Computed values

## monoclinic samarium disulfide (SmS₂) (space group P2₁/c)
PBEsol results
net spin moment: 1.7 μB per atom

## hexagonal Zr₅BSn₃ (space group P6₃/mcm)
r²SCAN results
enthalpy of formation: -0.7 eV atom⁻¹

## monoclinic AgBa₂Fe₂N₃ (space group Cc)
MACE-MPA-0 (machine-learned potential) results
mean atomic volume: 18 A^3/atom

## rhombohedral SrBiFeNbO₆ (space group R3)
PBEsol+DMFT results
largest long-lived d-shell local moment in the paramagnetic state: 3.843 Bohr magnetons
maximum equal-time d-shell moment: 3.866 Bohr magnetons

## cubic Nb₆MnIn (space group Pm3̄)
HSE06 results
remark: without LO-TO splitting
highest optical phonon frequency at Γ: 285 cm⁻¹

## trigonal Zr₅Co₂SiGe₃ (space group P3m1)
r²SCAN results
net spin moment: 0.1 μB per atom

## orthorhombic Sr₂Cr₂O₅ (space group Pmmm)
r²SCAN results
net spin moment: 0.7 μB per atom

## tetragonal CoCu₂Ni₂ (space group I4mm)
HSE12 results
density of states N(E) averaged over approximately E_F ± 0.2 eV: 0.291 states/eV per atom
spin polarisation near the Fermi level: -37.92 %
highest spin moment of any atom: 2.236 Bohr magnetons

## trigonal W₂V₂STe₇ (space group P3m1), +2% biaxial strain parallel to (0001)
LDA results
net spin moment: 0.1 μB per atom

## Cu2Au2Sn (space group P3m1)
PBEsol results
mean atomic volume: 17 A^3/atom

## orthorhombic Mn₂Co₃NiAu₂N (space group Fmm2), -2.25% biaxial strain parallel to (001), zero out-of-plane strain
r²SCAN+rVV10 results
density of states N(E) averaged over approximately E_F ± 0.2 eV: 0.523 states/eV per atom
spin polarisation near the Fermi level: -29.18 %
highest spin moment of any atom: 3.255 Bohr magnetons

## tetragonal URhGa₅ (space group P4/mmm), ε_[100] = +0.8%, uniaxial
r²SCAN+SOC results
calculated band gap: 0.0 eV

## cubic SrAlO₃ (space group Pm3̄m)
WC results
density of states N(E) averaged over approximately E_F ± 0.2 eV: 0.775 states/eV per atom

## rhombohedral Y₄SeS₂ (space group R3̄m)
rVV10 results
second-order elastic constant C33: 117.6 GPa
second-order elastic constant C44: 43.96 GPa
VRH Poisson's ratio: 0.278

## trigonal Fe₃Co₂Pt (space group P3̄m1), cell parameters taken from Fe₃Co₂Ni
PBEsol results
density of states N(E) averaged over approximately E_F ± 0.2 eV: 1.030 states/eV per atom
spin polarisation near the Fermi level: -67.85 %
highest spin moment of any atom: 2.597 Bohr magnetons

## orthorhombic Sc₅Sb (space group Cmmm)
MACE-MPA-0 (machine-learned potential) results
enthalpy of formation: -0.3 eV atom⁻¹

## tetragonal IrPt₅Cu₄ (space group P4/mmm)
PET-OMat-S (machine-learned potential) results
mean atomic volume: 14 A^3/atom

## tetragonal TaSiNi₁₂Ga₂ (space group I4/mmm)
MACE-MPA-0 (machine-learned potential) results
VRH shear modulus G: 83.68 GPa
Hill Young's modulus E_H: 219.1 GPa
second-order elastic constant C11: 330.9 GPa
second-order elastic constant C12: 91.34 GPa
second-order elastic constant C13: 157.4 GPa
second-order elastic constant C33: 249.3 GPa

## cubic CuVO₃ (space group Im3̄), -0.8% biaxial strain parallel to (111)
PBEsol results
power reflection coefficient at 589 nm: 30.74 %
RI at 589 nm: 1.658
optical constant k at λ = 589 nm: 1.584
RI at 193 nm: 1.739
optical constant k at λ = 193 nm: 0.975

## 87R-silicon carbide, ε_[11̄00] = -0.75%, uniaxial
PBEsol results
mean atomic volume: 10 A^3/atom
measured: unstrained SiC (R3m): volume 10.36 Å³/atom (diffraction)

## tetragonal Ni₅FeCo₄ (space group P4/mmm)
WC results
net spin moment: 1.3 μB per atom

## Ni5GaAs (space group P4/mmm), on the lattice of Ni5MgAs
rMS-RPBEl results
density of states N(E) averaged over approximately E_F ± 0.2 eV: 0.283 states/eV per atom

## monoclinic cerium vanadate (CeVO₄) (space group C2/c), cell parameters taken from CeNbO₄
SOGGA results
highest spin moment of any atom: 0.755 Bohr magnetons

## cubic WMn₄Al (space group F4̄3m)
MACE-MPA-0 (machine-learned potential) results
bulk modulus: 223 GPa

## tetragonal Sc₂FeIr₂CoAl₂ (space group P4̄m2)
MACE-MPA-0 (machine-learned potential) results
enthalpy of formation: -0.7 eV atom⁻¹

## CdHfNbC (space group P2/m)
MACE-MPA-0 (machine-learned potential) results
enthalpy of formation: -0.5 eV atom⁻¹

## rhombohedral Cu₆Si (space group R3̄m)
r²SCAN+rVV10 results
enthalpy of formation: 0.0 eV atom⁻¹

## Pd7Cd (space group Fm-3m), -1.2% biaxial strain in the (110) plane
r²SCAN results
mass per unit volume: 11.71 g cm⁻³
mean nearest-neighbor separation: 2.756 Å
shortest Cd nearest-neighbour distance: 2.756 Å
maximum distance from Cd to its first-shell neighbors: 2.829 Å
lattice strain Δd/d_0 of the (110) planes: 1.411 %

## orthorhombic bismuth niobate (BiNbO₄) (space group Cmc2₁), [010] axis strained by +2%, remaining dimensions unchanged
PBEsol results
effective mass of electrons: 0.84 mₑ

## Na4CdZnSn2 (space group C2/m)
LDA results
mean atomic volume: 25 A^3/atom

## La2Bi4O8BrCl (space group I4/mmm)
HSE06 results
calculated band gap: 2.1 eV

## hexagonal HfMoSeTe₃ (space group P6̄m2)
r²SCAN+rVV10 results
enthalpy of formation: -0.7 eV atom⁻¹